Calculated properties

PBE gives hexagonal La2O3 [P-3m1, No. 164] (+1% [0001] uniaxial strain) a lattice constant a of 3.928 angstrom, a cell length c of 6.244 angstrom, a ρ of 6.484 g/cc, a mean nearest-neighbour distance of 2.441 angstrom, a min. O–1NN distance of 2.365 angstrom and a longest O–neighbour distance in the first coordination sphere of 2.746 angstrom. When unstrained La2O3 (P-3m1) is measured, a = 3.93, c = 6.12 Å (powder X-ray diffraction) and the density is 6.51 g/cm³ (theoretical full density).
CHGNet 0.3.0 (machine-learned potential) gives defect chalcopyrite Ga2HgS4 (+2% uniaxial deformation along [001], cell otherwise fixed) a strain energy of 1.131 meV per atom and a uniaxial tensile stress (negative in compression) of 0.736 GPa.
PBEsol gives Al6CoRhRu4 [P4mm, No. 99] ((001) in-plane biaxial strain of +1.5%) a lattice strain perpendicular to the (001) planes of -1.133 %.
r2SCAN+D3(BJ) gives AgNO2 [Imm2, No. 44] (+2.4% uniaxial deformation along [100], cell otherwise fixed) a conduction-band effective mass of 1.67 m_0.
LAK gives zincblende AlP a bulk elastic modulus of 90 GPa. Measurements on AlP (F-43m) find a bulk modulus of 95 GPa.
vdW-DF2 gives TiZr2HfSi4 [Pm, No. 6] ((001) in-plane biaxial strain of +3%) a volume of 18.5 Å³/atom.
vdW-DF-C09 predicts that brookite TiO2 [Pbca] (+3% uniaxial strain along [010]) (remark: doubtful) has a conduction-band effective mass of 1.66 m_0. When unstrained TiO2 (anatase, I41/amd) is measured, the electron mass is 1 m_e (smallest effective mass, slightly oxygen-deficient).
PBEsol gives IrRu5 [P-6m2, No. 187] (+0.8% [1-100] uniaxial strain) (remark: doubtful: the k-mesh, or the interpolation on it, may be too coarse) an electronic density of states near the Fermi level (within about 0.2 eV) of 0.806 states/eV per atom.
r2SCAN predicts that HfSn2GeAs4 [Cm, No. 8] has a ΔEf of -0.06 eV per atom.
PBE predicts that AlHf [P-6m2, No. 187] (-2% [1-100] uniaxial strain) has an electronic density of states near the Fermi level (within about 0.2 eV) of 1.074 states/eV per atom, a mean magnitude of the group velocity on the Fermi surface of 3.789 10⁵ m/s, a strain energy of 1.209 meV per atom and a uniaxial tensile stress (negative in compression) of -0.970 GPa.
r2SCAN predicts that Zr3GeO8 [Pmmm, No. 47] (+3% uniaxial deformation along [010], cell otherwise fixed) has a conduction-band effective mass of 0.36 m_0.
PBE gives RuSnSe4 [Cmmm, No. 65] (at the lattice parameters of PbRuSe4) a mean nearest-neighbour distance of 2.592 angstrom and an average distance from the Sn site to its 6 nearest neighbors of 2.822 angstrom.
GFN1-xTB (tight binding) gives MoTiS4 [P-6m2, No. 187] (remark: doubtful: it relaxed to a cell whose proportions differ from the given one's by over 8%) a volume of 17.6 Å³/atom.
HSE06@PBE gives W4S3Se5 [P3m1] (+2.25% uniaxial strain along [0001], other dimensions held) a calculated energy gap of 1.26 eV.
PBE predicts that AlGa3InSb5 [Imm2, No. 44] ((001) in-plane biaxial strain of -2.4%) has an average of the two in-plane principal stresses (tension taken as positive) of -1.860 GPa.
r2SCAN gives ordered W0.625Mo0.375 [R32, No. 155] (remark: doubtful) an electronic density of states near the Fermi level (within about 0.2 eV) of 0.402 states/eV per atom.
PBEsol gives tetragonal PtS (remark: without LO-TO splitting) a highest optical phonon frequency at Γ of 475 cm^-1.
PBE+U predicts that Ba2Sr2Mn3F14 [P-62m] has a maximum spin magnetic moment on a single atom of 4.670 μ_B.
MEAM (force field) predicts that CuCo5 [P-3m1, No. 164] has an elastic modulus C44 of 67.42 GPa.
LDA gives B20 RuGe [P213, No. 198] a ΔEf of -0.31 eV per atom.
WC predicts that Ga3AlP3Sb [Pmm2] (on the lattice of Ga3AlAs3Sb) has a calculated energy gap of 0.53 eV.
Tersoff (force field) predicts that GeSi2 [Imm2] (at 2 GPa) has a lowest optical phonon frequency at Γ (imaginary shown as negative) of 153.2 cm^-1.
PET-OMAD-S (machine-learned potential) gives VMoTa3C5 [R3m, No. 160] a G_VRH of 157.3 GPa, a Hill-averaged Young's modulus of 403.0 GPa, an elastic modulus C11 of 508.8 GPa, an elastic modulus C12 of 186.0 GPa, an elastic modulus C13 of 228.8 GPa and an elastic modulus C33 of 452.2 GPa.
PBE gives Sn2Fe [Fmmm, No. 69] a magnetic moment per atom of 0.00 Bohr magnetons per atom.